Calculated properties

With GW (G0W0 from PBE), we obtain for LaScO3 (space group P3m1) a theoretical smallest direct gap of 5.424 eV. Experiment gives LaScO3 (Pnma) a band gap of 6.0 eV (onset of optical conductivity).
With DFT (PBEsol), we obtain for sodium palladium carbide (Na2PdC2) (space group P-3m1) a theoretical smallest direct gap of 0.803 eV. Measurements on Na2PdC2 (P-3m1) find a smallest direct gap of 2.09 eV (powder, diffuse reflectance).
Calculations on cesium silver telluride (Cs5AgTe3) (space group P-62m) with DFT-LDA yield a theoretical smallest direct gap of 1.169 eV.
With revPBE, we obtain for wurtzite ZnS (-2.4% biaxial strain in the (0001) plane) a theoretical smallest direct gap of 2.382 eV. Measurements on unstrained ZnS (2H, P63mc) find a band gap of 3.91 eV (2 K, gap at Gamma).
With HSE06@PBE, we obtain for MgSn3Cd2O6 (space group P4mm) (at 4.5 GPa) a theoretical smallest direct gap of 1.498 eV.
With HSE06@PBE, we obtain for SrSb2O6 (space group P-31m) (on the lattice of SrBi2O6) a theoretical smallest direct gap of 3.797 eV.
Calculations on scandium indium selenide (ScInSe3) (space group P3m1) with PBE0 yield a theoretical smallest direct gap of 2.672 eV.
Calculations on palmierite-type Sr3P2O8 with DFT-LDA yield a theoretical smallest direct gap of 5.883 eV.